We ran DFT (PBEsol) on SnZn$_{4}$Te$_{2}$Se$_{3}$ (space group Cm) and found that its computed minimum direct band gap is 1.361 eV.
We ran hybrid DFT (HSE06) on In$_{5}$P$_{2}$As$_{3}$ (space group I$\bar{4}$m2) and found that its computed minimum direct band gap is 0.739 eV. Experiment gives In5P2As3 (alloy, F-43m) a band gap of 0.79 eV (film, 77 K, photoluminescence).
When RbPbTlBr$_{6}$ (space group P312) ((11$\bar{2}$0)-plane biaxial strain: +1.5%) is calculated with GW (G0W0@r2SCAN), the computed minimum direct band gap is 3.633 eV.
We ran HISS+SOC on Th$_{2}$N$_{2}$Se (space group P$\bar{3}$m1) (ε_[1$\bar{1}$00] = +1%, uniaxial) and found that its computed minimum direct band gap is 2.873 eV.